First-principles data

Q: What does DFT (r2SCAN) give for the (11-20) surface of Ti4Ru in R-3m (6.6 Å film)?
A: The electronic density of states near the Fermi level (within about 0.2 eV) is 1.397 states/eV per atom.

Task: estimate the MACE-MPA-0 (machine-learned potential) result for a Fe₅Co₂(101̄1) slab in R3̄m (film thickness 10.1 Å).
Answer: E_surf 2.9 J/m2

Task: estimate the DFT-PBEsol result for an Ir₂CoZn(110) slab in P4mm (film thickness 7.6 Å).
Answer: theoretical band gap 0.0 eV

Task: estimate the DFT (r2SCAN) result for InGeO₃ in P3̄1m.
Answer: formation energy from the elements -1.7 eV/atom

Task: estimate the DFT (r2SCAN) result for a Ca₄FeO₅(100) slab in I4/m (film thickness 11.0 Å).
Answer: total magnetic moment per atom 0.4 μB/atom

Q: What does DFT (LDA) give for silver substituting for nickel (site 4 of 4) in RuCo₇Ni₄ in P3m1 (25% Ag-doped)?
A: The electronic density of states near the Fermi level (within about 0.4 eV) is 1.107 states/eV per atom, the spin polarisation of the electronic states near the Fermi level is -41.78 %, the net spin magnetization integrated over the cell is 12.5 Bohr magnetons and the maximum local spin moment is 1.692 Bohr magnetons.

Task: estimate the hybrid DFT (HSE06) result for a TiMo(100) slab in Pmmn (film thickness 8.9 Å).
Answer: electronic density of states near the Fermi level (within about 0.2 eV) 0.891 states/eV per atom

Q: What does TM give for AuCuF₆ in R3̄ (remark: doubtful: it relaxed to a cell whose proportions differ from the given one's by over 8%)?
A: The theoretical energy gap between occupied and unoccupied states is 0.152 eV.

Task: estimate the DFT (r2SCAN) result for neutral selenium on the tellurium site in Y₈SiTe₃Se₃ in R3̄m (30-atom host supercell).
Answer: mean outward relaxation of the nearest neighbours around the defect -0.123 Å and maximum displacement of a host atom from its unrelaxed position 0.136 Å

Q: What does DFT-PBEsol give for the (100) surface of YFe2BSi in I4mm (5.6 Å film)?
A: The work function Φ is 3.9 eV.

Q: What does hybrid DFT (HSE06) give for niobium substituting for hafnium (site 1 of 2) in Hf₄Zr₂C₅ in R3̄m (substitution level 1/12)?
A: The electronic density of states near the Fermi level (within about 0.4 eV) is 0.326 states/eV per atom.

Q: What does DFT (r2SCAN) give for Sr₂FeAlO₆ in P4/mmm?
A: The cell parameter a is 3.796 Å and the lattice constant c is 7.604 Å.

Q: What does DFT (LDA) give for CsZnInP2 in C2/m?
A: The theoretical minimum direct band gap is 0.752 eV.

Task: estimate the PBEsol+DMFT result for arsenic substituting for sulfur (site 2 of 4) in NbW₃S₄Te₄ in Pm (substitution level 1/8).
Answer: largest local d moment surviving at long times in the paramagnet 0.161 Bohr magnetons and maximum short-time (τ = 0) d-shell moment 1.702 Bohr magnetons

Task: estimate the EAM (force field) result for Fe2CoAl in F-43m.
Answer: bulk modulus B 149 GPa

Q: What does DFT-PBEsol give for TaMnGe in P-62m?
A: The cell parameter a is 6.414 Å and the lattice constant c is 3.530 Å.

Q: What does PET-MAD-S 1.6 (machine-learned potential) give for an isolated sheet of TaSn₃S₂Se₆ in P2/m (number of layers: 1) (remark: doubtful: it includes the strain energy of another functional's geometry)?
A: The formation energy from the elements is -0.5 eV/atom.

Q: What does DFT (LDA) give for a NiAgCu₂(112̄0) slab in R3̄m (film thickness 5.2 Å)?
A: The work function Φ is 4.4 eV.

Q: What does DFT-PBEsol give for a neutral vacancy on the polonium sublattice in Rb₂ZnPo₂ in Ibam (30-atom supercell, elemental reference states)?
A: The defect formation energy is 2.1 eV.

Q: What does vdW-DF2 give for a neutral interstitial oxygen atom in Ga₃Al₂B₃P₈ in P222 (32-atom supercell, elemental reference states) (remark: doubtful: it includes the strain energy of another functional's geometry)?
A: The defect formation energy is -1.8 eV.

Q: What does DFT (r2SCAN) give for La3V2N6 in I4/mmm?
A: The average volume per atom is 14 Å3/atom.
In the lab, La3V2N6 (I4/mmm) shows a volume of 14.01 Å³/atom (diffraction).

Q: What does r2SCANh give for ZrI2Cl in Amm2 (remark: doubtful)?
A: The theoretical max. energy gap near EF is 0.945 eV.

Task: estimate the DFT (r2SCAN) result for a NaTlO₂(001) slab in I4₁/amd (film thickness 9.4 Å).
Answer: theoretical band gap 0.0 eV

Q: What does DFT-PBEsol give for ordered Hf₂.₅Zr₀.₅Co₂ in P4/mmm?
A: The electronic density of states near the Fermi level (within about 0.2 eV) is 0.986 states/eV per atom, the spin polarisation of the electronic states near the Fermi level is -14.10 %, the G_Hill is 54.71 GPa, the isotropic Young's modulus in the Voigt–Reuss–Hill (VRH) scheme is 146.4 GPa, the elastic stiffness c11 is 243.1 GPa and the elastic stiffness c12 is 120.5 GPa.

Task: estimate the r2SCAN+rVV10 result for neutral rhodium on the cobalt site in RhCoZnGa in F4̄3m (32-atom supercell, elemental reference states).
Answer: defect formation energy -1.2 eV

Q: What does hybrid DFT (HSE06) give for V₂SnO₆ in Cm?
A: The maximum local spin moment is 0.854 Bohr magnetons.

Q: What does DFT-PBEsol give for NdTlSe₂ in R3̄m (remark: not the ground state)?
A: The electronic density of states near the Fermi level (within about 0.2 eV) is 1.424 states/eV per atom, the ⟨vF⟩ is 0.744 10⁵ m/s, the spin polarisation of the electronic states near the Fermi level is 98.92 % and the maximum local spin moment is 2.946 Bohr magnetons.

Q: What does DFT (r2SCAN) give for KNa₂NiO₂ in I4/mmm?
A: The cell parameter a is 4.614 Å and the lattice constant c is 9.080 Å.

Q: What does mBEEF give for a NpPd₂Ge₂(100) slab in I4/mmm (film thickness 8.2 Å)?
A: The spin polarisation of the electronic states near the Fermi level is 54.84 % and the maximum local spin moment is 4.210 Bohr magnetons.

Q: What does SevenNet-l3i5 (machine-learned potential) give for Zr2Ge in P-62m?
A: The average volume per atom is 21 Å3/atom.

Task: estimate the hybrid DFT (HSE06) result for Mg₆TeSe₅ in C2/m.
Answer: average volume per atom 21 Å3/atom

Q: What does DFT (r2SCAN) give for a BaSrPdAg(110) slab in F4̄3m (film thickness 8.1 Å)?
A: The electronic density of states near the Fermi level (within about 0.2 eV) is 0.630 states/eV per atom.